Computed values

weberite-type Gd$_3$NbO$_7$ in #63; r2SCANh; E$_g$ (r2SCANh) 4.08 eV; E$_g$,dir − E$_g$ (r2SCANh) 0.22 eV
ordered Mg$_{0.75}$Hg$_{0.25}$FeP$_4$O$_{12}$ in #3; r2SCANh; E$_g$ (r2SCANh) 2.70 eV
CaCrF$_5$ in #15; r2SCANh; E$_g$ (r2SCANh) 4.44 eV; E$_g$,dir − E$_g$ (r2SCANh) 0.00 eV
LiMgO$_4$V in #63; r2SCANh; E$_g$ (r2SCANh) 4.68 eV; vs measured: band gap = 3.43 eV (powder, UV-Vis diffuse reflectance)